First-principles data

Hf₃WO₈ (space group Cmmm), (100) surface plane, 10.2 Å film; DFT-PBE; average nearest-neighbor distance 1.993 angstrom; vertical distance between the film's topmost and bottommost nuclei 9.528 angstrom; minimum distance between any two atoms 1.896 angstrom
HfSSe (space group P3m1), neutral S on the Se site, under +1% of biaxial strain in the (0001) plane, 27-atom cell, from the pure elements; PET-MAD-S 1.6+D3(BJ) (machine-learned potential); formation energy E_f -0.53 eV
WMo3S2Te6 (space group P-6m2), I substituting for S, 1 in 6; DFT-PBE; calculated gap between the highest occupied and lowest unoccupied levels 0.000 eV
Ge₂As₂O (space group Cmc2₁); PBE+D3; cell volume per atom 21.6 Å³ per atom
Si₂Ge₅C (space group P3m1), neutral C on the Si site (next to 4 Ge), 32-atom cell, from the pure elements; DFT-PBE (remark: doubtful: it includes the strain energy of another functional's geometry); formation energy E_f 1.50 eV
PbMg₂IBr₅ (space group Pm); PBEsol+D3(BJ) (remark: doubtful); CBM effective mass 1.11 m₀
arsenious sulfide (As₂S₃), atomically thin sheet; hybrid DFT (HSE06); valence band maximum below the vacuum level 6.65 eV
gallium monoselenide (GaSe), Fe incorporated on the Ga sublattice in a sheet, 1 in 18; DFT-PBEsol; total spin moment per cell 3 Bohr magnetons; largest local magnetic moment (spin contribution) 2.560 Bohr magnetons
tetragonal rutile tin(IV) oxide, (001) surface plane, 6.5 Å film; DFT-PBE; valence band maximum below the vacuum level 6.92 eV; vs experiment: SnO2 (rutile, P42/mnm): ionisation energy = 8.5 eV
ordered Hf₀.₅Ti₀.₅N (space group P4/mmm), (110) surface plane, 6.6 Å film; PET-OMAD-S (machine-learned potential); surface energy γ 1.35 J m-2
ordered Ga₀.₂Al₀.₈As₀.₈Sb₀.₂ (space group R3m), neutral Ga on the Al site (site 3 of 4), 40-atom cell, from the pure elements; PET-MAD-S 1.6 (machine-learned potential); formation energy E_f 0.35 eV
Ga₄Al₃PAs₆ (space group R3m); DFT-PBEsol; unit cell dimension a 3.989 angstrom; unit-cell parameter c 68.36 angstrom
wurtzite aluminum monophosphide (space group P6₃mc); rSCAN; calculated band gap Eg 2.30 eV; vs experiment: AlP (F-43m): band gap = 2.5 eV (4 K, excitonic edge of the indirect gap)
1T-hafnium(IV) selenide (space group P3̄m1), atomically thin sheet, 2 layers; hybrid DFT (HSE06); valence band maximum below the vacuum level 5.95 eV
C49 HfSi2 (space group Cmcm), neutral Hf vacancy, 30-atom cell; LAK; D(E) averaged from about 0.4 eV below to about 0.4 eV above EF 0.203 states/eV per atom
RuTe2 (space group Pa-3), (001) surface, 12.8 Å film; DFT-PBEsol; surface energy γ 1.06 J m-2
ordered Sn₀.₅Ge₀.₅S₀.₅Te₀.₅ (space group R3m); GLLB-SC; harmonic average of the effective mass of holes over crystal directions 0.088 m₀
PtTe (space group R3̄m), (112̄0) surface plane, 4.0 Å film; DFT-PBE; average nearest-neighbor distance 2.495 angstrom; vertical distance between the film's topmost and bottommost nuclei 2.057 angstrom; minimum distance between any two atoms 2.495 angstrom
ordered Ta₀.₅Nb₀.₅S₁.₅Se₀.₅ (space group P3m1), neutral Nb vacancy, 24-atom cell; PBE+D3(BJ); average outward breathing displacement of the defect's nearest neighbours 0.069 angstrom; largest displacement magnitude among host-lattice atoms 0.085 angstrom
gold (Au) (space group Fm3̄m), (111) surface plane, 11.8 Å film; DFT-PBEsol; average nearest-neighbor distance 2.889 angstrom; vertical distance between the film's topmost and bottommost nuclei 9.433 angstrom; minimum distance between any two atoms 2.881 angstrom
h-MgO (space group P63/mmc), (11-20) surface, 10.5 Å film; HSE06@PBE; CBM depth below vacuum 1.93 eV; vs experiment: MgO (Fm-3m): electron affinity = 1 eV
Cu2GaAlO4 (space group C2/m), neutral Al vacancy, under +2.4% of biaxial strain in the (10-10) plane, 32-atom cell, from the pure elements; DFT (LDA) (remark: doubtful: it includes the strain energy of another functional's geometry); formation energy E_f 10.49 eV
FeB4 (space group Pnnm), (010) surface, 5.3 Å film; DFT (r2SCAN) (remark: doubtful); D(E) averaged from about 0.2 eV below to about 0.2 eV above EF 0.436 states/eV per atom
HfZrSnSe₆ (space group P3m1), As incorporated on the Se sublattice (site 1 of 6), 1 in 24; optB86b-vdW (remark: doubtful: it includes the strain energy of another functional's geometry); ΔE_sub 1.45 eV